cubic SrTiO₃, biaxial ε∥ = +0.5%, (001) plane by DFT (PBE) (remark: without LO-TO splitting) → highest optical phonon frequency at Γ 509 cm⁻¹; vs experimental value: unstrained SrTiO3 (cubic perovskite, Pm-3m): highest zone-centre phonon 544 cm⁻¹ (single crystal, 300 K, infrared ellipsometry)
Ba2PbSnO6 (space group C2/m) by MACE-MPA-0 (machine-learned potential) → incompressibility 117 GPa
SrIn₂Ta₂O₉ (space group I4/mmm), P = 4 GPa by DFT (PBEsol) → calculated band gap 0.20 eV
LaLuO₃ (space group P3̄m1), P = 6 GPa by AM05 → calculated smallest direct gap 3.109 eV; vs experimental value: LaLuO3 (perovskite, Pnma) at ambient pressure: optical gap 5.6 eV
CdZn3S4 (space group P3m1) by DFT (PBEsol) → conduction-band effective mass 0.16 m₀
1T-FeCl₂ (space group P3̄m1), initially C2/m by DFT (PBEsol) (remark: doubtful: it includes the strain energy of another functional's geometry) → enthalpy of formation -0.75 eV per atom; vs experimental value: FeCl2 (R-3m): formation enthalpy -341.79 kJ/mol, or -1.1808 eV/atom (298.15 K)
Ti₃Ta₃Al₂C₄ (space group P3m1), biaxial ε∥ = +1%, (101̄0) plane by DFT (PBEsol) → cell volume per atom 12.9 Å³ per atom
In₂Ga₂AlSb₅ (space group R3m), biaxial ε∥ = +1.5%, (0001) plane by DFT (r2SCAN) (remark: without LO-TO splitting) → highest optical phonon frequency at Γ 313 cm⁻¹
Bi₃SbTe₆ (space group Pm) by PET-OMat-S+D3(BJ) (machine-learned potential) → cell volume per atom 33.4 Å³ per atom
Ge₂Pb₃C₃Sn₂ (space group R3m) by AM05 → DOS within ~0.2 eV of EF 0.249 states/eV per atom
ordered ZnSe₀.₅Te₀.₅ (space group R3̄m) by DFT-LDA → cell volume per atom 19.7 Å³ per atom
ordered ZnS₀.₆Se₀.₄ (space group Cm), uniaxial strain ∥ [001]: +3%, transverse dimensions constant by mBJ → calculated smallest direct gap 3.019 eV
PdS2 (space group Pbca), -0.8% biaxial strain in the (001) plane by PBE+D3(BJ) → calculated band gap 0.00 eV; vs experimental value: unstrained PdS2 (Pbca): band gap 0.7 eV
Sr₂InSbN₄ (space group C2/m) by DFT (PBE) → ⟨d⟩ from the Sb site to its 6 NNs 2.260 Å
HfTa₂W₂C₅ (space group Imm2), -1.2% [010] uniaxial strain by DFT (PBEsol) → DOS within ~0.2 eV of EF 0.387 states/eV per atom, strain energy Es 3.323 meV per atom, applied uniaxial stress (σ > 0 for tension) -8.550 GPa
InFe₂GaO₆ (space group P3̄m1), biaxial ε∥ = -1.5%, (101̄0) plane by MACE-MPA-0 (machine-learned potential) → cell volume per atom 11.6 Å³ per atom
NaSbBr₂Cl₂ (space group Pm), biaxial ε∥ = +1%, (100) plane by PBE+D3(BJ) → unit cell dimension a 6.515 Å, b 4.101 Å, lattice parameter c 7.229 Å, density ρ 3.477 g cm⁻³, mean nearest-neighbour distance 2.733 Å, minimum distance from Cl to its nearest neighbors 2.645 Å
Co2Ni3Si10 (space group I4/mmm), -3% biaxial strain in the (001) plane by DFT (r2SCAN) → DOS within ~0.4 eV of EF 0.170 states/eV per atom, strain energy Es 18.60 meV per atom, average in-plane stress (tensile positive) -7.999 GPa
Nb₃HfO₈ (space group Imm2) by DFT (PBEsol) (remark: doubtful: the cell isn't fully relaxed) → enthalpy of formation -2.82 eV per atom
Al₄TeSe₂S (space group P3m1) by SevenNet-0+D3(BJ) (machine-learned potential) (remark: without LO-TO splitting) → highest optical phonon frequency at Γ 472 cm⁻¹
Zn2NiO3 (space group P-3m1), -2% biaxial strain in the (0001) plane by rigid-ion Morse (force field) → strain energy Es 9.460 meV per atom, average in-plane stress (tensile positive) -8.590 GPa
Ni₂InSb (space group Pmn2₁) by DFT (r2SCAN) → DOS within ~0.2 eV of EF 0.357 states/eV per atom
Si₃Ge₂Sn (space group P3m1), biaxial ε∥ = +1.2%, (101̄0) plane by GFN1-xTB (tight binding) → strain energy Es 2.892 meV per atom, average in-plane stress (tensile positive) 1.550 GPa
FePdNi₂ (space group R3m), -3% [0001] uniaxial strain by MACE-MPA-0 (machine-learned potential) → strain energy Es 10.65 meV per atom, applied uniaxial stress (σ > 0 for tension) -8.952 GPa